Calculated properties

1. anglesite (O₄PbS): vdW-DF3-opt2 lattice constant a 8.446 Å, b 5.408 Å, unit-cell parameter c 6.968 Å [measured: a = 8.48 Å (synchrotron powder XRD, on the paper's own axes)]
2. orthorhombic magnesium iron oxide MgFe₂O₄ in Imma: r²SCAN+rVV10 isotropic modulus of rigidity 82.2 GPa, polycrystalline Young's modulus E 215 GPa, ν (polycrystalline) 0.308 [measured: MgFe2O4 (alloy, Fd-3m): shear modulus 80.1 GPa (ultrasonics at 300 MPa)]